Crystal; Symmetry; Case; Theory; Remark; Result; experimental value
wurtzite InP; P63mc; (10-10) surface, 10.9 Å film; HSE03; -; calculated VBM–CBM gap 1.51 eV; InP (P63mc): band gap = 1.42 eV (nanostructure, 300 K, photoluminescence)
spinel Rh2MgO4; -; -; r2SCAN meta-GGA; doubtful: it includes the strain energy of another functional's geometry; formation enthalpy -1.42 eV/atom; -
trigonal Co9Pd5 intermetallic; #156; iron substituting for cobalt (Fe_Co) (site 4 of 9), doped with 3.7% iron; DFT (PBEsol); -; "near-Fermi-level density of states (DOS, window half-width ≈ 0.4 eV) 1.002 states/eV per atom; spin polarization P close to the Fermi level -59.50 %; net μ_spin per cell 51.82 μB; highest spin magnetic moment among all atomic sites 2.660 μB"; -
tetragonal YIrCoSi2 (yttrium iridium cobalt silicide); #119; -; DFT (PBE); -; formation enthalpy -0.96 eV/atom; -